r2SCAN run on PbGe₃Si₆ (Imm2) finished: softest optical mode frequency at q = 0 (negative if unstable) = 38.80 cm-1
r2SCAN run on Lu₃LaO₆ (Pmn2₁), +2% biaxial strain in the (100) plane finished: d_max from O to its first coordination shell = 3.014 angstrom, strain perpendicular to the (100) plane = -1.116 %
r2SCAN run on indium mononitride (InN), -1.6% uniaxial strain along [11-20] finished: volume per atom = 15.5 A^3/atom [lab value: unstrained InN (P63mc): volume 15.39 Å³/atom (diffraction)]
rev-vdW-DF2 run on Pt₂Ti₂GeC (R3m) finished: m_e* = 0.36 m_0
PBEsol run on Rh₂CaO₆ (P3̄1m) finished: density = 5.105 g/cc, average nearest-neighbor distance = 1.981 angstrom, length of lattice vector a = 5.160 angstrom, unit cell dimension c = 4.823 angstrom, average Rh-site bond length (6 nearest neighbors) = 1.934 angstrom
r²SCAN+D4 run on CaRbH₂F (P4/mmm), +1.6% uniaxial strain along [100] finished: ΔE vs. the undeformed cell = 0.776 meV per atom, applied uniaxial stress (σ > 0 for tension) = 0.853 GPa
LDA run on SnCuY₃Se₇ (P6₃) finished: volume per atom = 22.6 A^3/atom
r²SCAN+SOC run on La₂Mg₃Ba (P4/mmm) finished: volume per atom = 34.6 A^3/atom